AuI (P4₂/ncm) was studied in revPBE+D3, where its cell parameter a equals 4.232 angstrom and its c-axis length equals 13.593 angstrom. Experimentally, AuI (P42/ncm) has a = 4.35, c = 13.73 Å (diffraction).
SbF₃ (Ama2) was studied in RPBE, where its formation energy equals -2.27 eV atom⁻¹. In the lab, it shows a formation enthalpy of -915.5 kJ/mol (orthorhombic, 298 K).
Within r2SCAN meta-GGA, CsGeB₃O₇ (Pna2₁) is found to have a cell parameter a of 9.580 angstrom, a cell parameter along the b axis of 9.855 angstrom and a c-axis length of 7.018 angstrom. Measurements on it find a = 9.542, b = 9.823, c = 7.009 Å (293 K, diffraction, on the paper's own axes).
CsCl-type TmZn was studied in optB88-vdW, where its B_0 equals 68 GPa. Experiment gives TmZn (Pm-3m) a bulk modulus of 70.7 GPa (300 K).
IrSb3 (Im-3) was studied in r2SCANh, where its average volume per atom equals 25.1 Å³/atom. When it is measured, the volume is 24.76 Å³/atom (diffraction).
Within HSE06 hybrid DFT, rock-salt RbI (Fm3̄m) (at the r2SCAN+rVV10 geometry) is found to have a theoretical lowest direct bandgap of 4.93 eV. In the lab, it shows a band gap of 6.1 eV (rocksalt).
Within B3LYP, gamma-CsPbI₃ (at the r2SCAN+rVV10 geometry) is found to have a theoretical bandgap of 2.76 eV.
CsBa₂SnS₄Cl (P2₁/c) was studied in optB86b-vdW, where its cell parameter a equals 9.985 angstrom, its cell parameter along the b axis equals 8.822 angstrom, its c-axis length equals 12.495 angstrom and its beta equals 90.82 degrees.
B1 LiH was studied in BEEF-vdW, where its TO phonon frequency at Γ equals 550 cm^-1. In the lab, it shows a zone-centre TO phonon of 590 cm⁻¹ (not a low-temperature value).
orthorhombic perovskite BaZrS₃ was studied in PBE0, where its theoretical lowest direct bandgap equals 2.47 eV. As measured, it has a band gap of 1.78 eV (powder, diffuse reflectance).
Within PBEsol, at 300 K with vibrations, on the crystal relaxed again in that, InP is found to have an average volume per atom of 25.5 Å³/atom. Experiment gives it a volume of 25.41 Å³/atom (diffraction).
Within revTPSS, chalcopyrite AgInSe₂ is found to have an average volume per atom of 28.0 Å³/atom. Experiment gives AgInSe2 (I-42d) a volume of 27.27 Å³/atom (diffraction).
Within G0W0 from r2SCAN+U, cadmium ferrite (CdFe₂O₄) (geometry: r2SCAN+U) is found to have a theoretical lowest direct bandgap of 3.62 eV. In the lab, CdFe2O4 (alloy, Fd-3m) shows a smallest direct gap of 2.1 eV (film, 130 nm, optical absorption).
Within BLYP, L10 FePt (P4/mmm) is found to have a longitudinal wave velocity v_l of 4.36 km s⁻¹, a transverse elastic wave velocity of 2.25 km s⁻¹ and a Debye temperature of 304 K. In the lab, FePt (L1_0, P4/mmm) shows a Debye temperature of 340 K (correlated Debye model).
NdScO₃ (Pnma) was studied in B3LYP, where its electronic dielectric constant equals 4.23.
Within BLYP, TiS₃ (P2₁/m) (remark: it relaxed far from the starting structure; the highest of several in any direction) is found to have a longitudinal optical phonon frequency at the Γ point of 530 cm^-1.
LiBaF₃ (Pm3̄m) was studied in revPBE+D3 (remark: of the electrons alone, at long wavelengths), where its refractive index n equals 1.61 and its n_max − n_min equals 0.000. Experiment gives it a refractive index of 1.544 (at 632.8 nm).
Na₃Li(SO₄)₂·6H₂O (R3c) was studied in HSE06 hybrid DFT, where its theoretical bandgap equals 7.00 eV.
K₂CuIn₃Se₆ (C2/c) (at the r2SCAN+rVV10 geometry) was studied in an optimally tuned hybrid with spin-orbit coupling, where its theoretical lowest direct bandgap equals 2.47 eV.
Within r2SCAN0, IrO2 (P42/mnm) is found to have an average volume per atom of 10.4 Å³/atom. Experimentally, IrO2 (P42/mnm) has a volume of 10.68 Å³/atom (diffraction).
triclinic CuWO₄ was studied in HSEsol (remark: in its own antiferromagnetic order), where its net magnetic moment μ equals 0.00 μB per atom.
half-Heusler LuPtBi (F-43m) was studied in optB86b-vdW, where its cell parameter a equals 6.625 angstrom. Measurements on it find a = 6.586 Å (295 K, powder X-ray diffraction refinement).
Within RPBE, C15 ZrCo₂ (Fd3̄m) is found to have a formation energy of -0.30 eV atom⁻¹. Measurements on ZrCo2 (Fd-3m) find a formation enthalpy of -107 kJ/mol (298 K, direct synthesis calorimetry).
Within PBE0, modified-fluorite RuO₂ (remark: in its own antiferromagnetic order) is found to have a net magnetic moment μ of 0.00 μB per atom.
galena (PbS) (Fm-3m) (on the r2SCAN+rVV10 structure) was studied in G0W0 from r2SCAN, plus r2SCAN's shift by spin-orbit coupling, where its theoretical bandgap equals 0.42 eV. When PbS (Fm-3m) is measured, the band gap is 0.42 eV (NaCl type, 300 K, direct).
Within vdW-DF3-opt2, TbB₄ (P4/mbm) is found to have a cell parameter a of 7.087 angstrom and a c-axis length of 4.011 angstrom. In the lab, it shows a = 7.118, c = 4.029 Å (tetragonal).
Cs₂Hg₃S₄ (Ibam) was studied in B3LYP, where its average volume per atom equals 33.1 Å³/atom. Measurements on it find a volume of 29.19 Å³/atom (293 K, diffraction).
tetragonal CsPb₂Br₅ (at the r2SCAN+rVV10 geometry) was studied in r2SCAN0, where its theoretical lowest direct bandgap equals 5.08 eV.
Within RPBE, K₂EuSiSe₅ (P2₁/c) is found to have an average volume per atom of 32.1 Å³/atom. Measurements on K2EuSiSe5 (P21/c) find a volume of 28.44 Å³/atom (171 K, diffraction).
NaLiHSiB₃O₈ (P2₁/c) was studied in PBE+D3, where its formation energy equals -2.38 eV atom⁻¹.
Nb2AlC MAX phase (P63/mmc) was studied in OFR2, where its average volume per atom equals 14.4 Å³/atom.
BaTe₄O₉ (C2/c) was studied in revPBE+D3, where its cell parameter a equals 19.635 angstrom, its cell parameter along the b axis equals 4.454 angstrom, its c-axis length equals 23.159 angstrom and its beta equals 112.13 degrees.